Formula  Symmetry  System  Functional  Result  experimental value
P₄Se₈Si  F4̄3m  -  DFT-r2SCAN  E_f -0.02 eV per atom  -
Y2C3  I-43d  -  DFT-r2SCAN  cell volume per atom 14.0 Å³/atom  -
ScAg2InS4  P2/m  on the lattice of ScAg2BiS4  DFT-r2SCAN  nearest-neighbor distance averaged over all atoms 2.699 Å; ⟨d_NN⟩ (In site, 6-fold coordination) 2.696 Å  -
ordered ScTa₀.₅Nb₀.₅N₂O  Pm  -  MACE-MPA-0 (machine-learned potential)  G_VRH 50.20 GPa; aggregate Young's modulus Y (VRH) 136.0 GPa; Poisson's ratio (Hill) 0.354; longitudinal wave velocity of the polycrystalline aggregate 6.027 km s⁻¹; transverse sound velocity v_t of the polycrystalline aggregate 2.864 km s⁻¹; θ_D from the mean sound velocity 416.0 K  -
CaEuFe4Si4  Cmmm  -3% biaxial strain in the (010) plane, other dimensions held  DFT-PBEsol  nearest-neighbor distance averaged over all atoms 2.379 Å; shortest Fe–X distance (X in the first shell) 2.234 Å; longest Fe–X distance (X = first-shell neighbor) 2.236 Å  -
La2Co2Ge  R-3m  -  DFT-HSE06  E_f -0.10 eV per atom  -
CHfNbSi  P3̄m1  -  PET-OMAD-S (machine-learned potential)  G_VRH 100.3 GPa; aggregate Young's modulus Y (VRH) 253.0 GPa; elastic stiffness constant C11 271.8 GPa; elastic stiffness constant C12 108.4 GPa; elastic stiffness constant C13 137.6 GPa; elastic stiffness constant C33 284.9 GPa  -
HfLa₂Sn₂  Immm  -  DFT-PBEsol  density of states N(E) averaged over approximately E_F ± 0.2 eV 0.927 states/eV per atom; G_VRH 38.32 GPa; aggregate Young's modulus Y (VRH) 97.07 GPa; Poisson's ratio (Hill) 0.267; longitudinal wave velocity of the polycrystalline aggregate 3.892 km s⁻¹; transverse sound velocity v_t of the polycrystalline aggregate 2.195 km s⁻¹  -
chalcopyrite zinc germanium arsenide  I4̄2d  +0.8% [100] uniaxial strain  DFT-HSE06  cell volume per atom 22.8 Å³/atom  unstrained ZnGeAs2 (I-42d): volume = 22.40 Å³/atom (diffraction)
CaMgP₄Si₂  I4̄  -  DFT-PBEsol  E_f -0.51 eV per atom  -
InPd₃Zn₂  P4/mmm  -  DFT-HSE06  calculated band-gap energy 0.00 eV  -
HfSiO4  I41/amd  +0.5% biaxial strain in the (001) plane  MACE-MPA-0 (machine-learned potential)  cell volume per atom 11.1 Å³/atom  unstrained HfSiO4 (I41/amd): volume = 10.73 Å³/atom (diffraction)